First-principles data

Al₅As₃N₂ [R3m, No. 160] by rev-vdW-DF2 -> volume 17.8 Å³ per atom
IrNaS₂ [P3m1, No. 156] by HSE06 -> volume 19.4 Å³ per atom
Cd₄S₆SeZn₃ [R3m, No. 160], at 2 GPa by HSE06 -> volume 22.8 Å³ per atom
Ge₃Pb₂Si [Cm, No. 8], at 2 GPa by PET-OMat-S (machine-learned potential) -> volume 27.8 Å³ per atom
tetragonal barium molybdate by WC -> volume 16.5 Å³ per atom [experiment: volume 16.67 Å³/atom (298 K, diffraction)]
C2Cl4S2 [P21/c], at 6 GPa by rVV10 -> volume 17.3 Å³ per atom
MgO₂Zn [R3m, No. 160], -1.5% uniaxial strain along [11-20] by PET-OMat-S+D3(BJ) (machine-learned potential) -> volume 12.0 Å³ per atom
As₂BaO₁₁Ta₂ [R-3m, No. 166], -2.4% biaxial strain in the (11-20) plane by r2SCAN -> volume 15.1 Å³ per atom
indium(I) sulfide [Cmcm, No. 63], -3% biaxial strain in the (001) plane by PBEsol -> volume 22.6 Å³ per atom
Hf₂In₂O₇ [C2/m, No. 12] by r2SCAN -> volume 15.0 Å³ per atom
MgSSeZn [P6₃mc, No. 186] by PBEsol -> volume 22.5 Å³ per atom
InN₄Sc₃ [I4/mmm, No. 139], at 1.5 GPa by r2SCAN -> volume 11.7 Å³ per atom
AgHf₂LiPd₂ [Amm2, No. 38] by HSE06 -> volume 17.3 Å³ per atom
Hf5Si [R32] by vdW-DF2 -> volume 21.7 Å³ per atom
CrMgTi₂ [P4/mmm, No. 123] by PBEsol -> volume 16.4 Å³ per atom
Li₂RaSe₄Sn [I-42m, No. 121] by PET-MAD-S 1.6 (machine-learned potential) -> volume 28.8 Å³ per atom
CdZn3Se4 [P-43m] by r2SCAN -> volume 24.2 Å³ per atom
Br₄HfN₄Ti₃ [Pm, No. 6] by HSE06+D3(BJ) -> volume 16.0 Å³ per atom
AuCuLu₁₀ [I4/mmm, No. 139] by PET-OMAD-S (machine-learned potential) -> volume 24.9 Å³ per atom
InSbSn [P6₃mc, No. 186], -1.2% uniaxial strain along [0001] by r2SCAN+D3(BJ) -> volume 29.1 Å³ per atom
C₂TaTi [P-6m2, No. 187] by PET-MAD-S 1.6 (machine-learned potential) -> volume 10.9 Å³ per atom
low-pressure magnesium boron nitride, +0.8% biaxial strain in the (10-10) plane by PBEsol -> volume 12.5 Å³ per atom [experiment: unstrained Mg3BN3 (P63/mmc): volume 12.46 Å³/atom (diffraction)]
Al5PSb4 [R3m], at 1.5 GPa by PET-OMAD-S+D3(BJ) (machine-learned potential) -> volume 25.8 Å³ per atom
IrW [P4/mmm, No. 123] by OFR2 -> volume 14.8 Å³ per atom [experiment: IrW (Pmma): volume 14.78 Å³/atom (diffraction)]
VPd2Au [Fmmm] by PET-OMat-S (machine-learned potential) -> volume 15.4 Å³ per atom
VP2 [C2/m] by r2SCAN -> volume 13.6 Å³ per atom
AsNbS [Immm, No. 71], -1.5% uniaxial strain along [001] by HSE06 -> volume 17.3 Å³ per atom
CaP₄Pd₂ [I4/mmm, No. 139] by HSE06 -> volume 18.9 Å³ per atom
BaLa₂Te₅Zn [I4/mcm, No. 140] by r2SCAN+D4 -> volume 33.1 Å³ per atom
FeMn₂Si [P4/mmm, No. 123] by PBEsol -> volume 10.6 Å³ per atom
AlLaNiPt [R3m, No. 160] by HSE06 -> volume 19.8 Å³ per atom
CaSe₃Sr₂ [P-3m1, No. 164] by PBEsol -> volume 28.3 Å³ per atom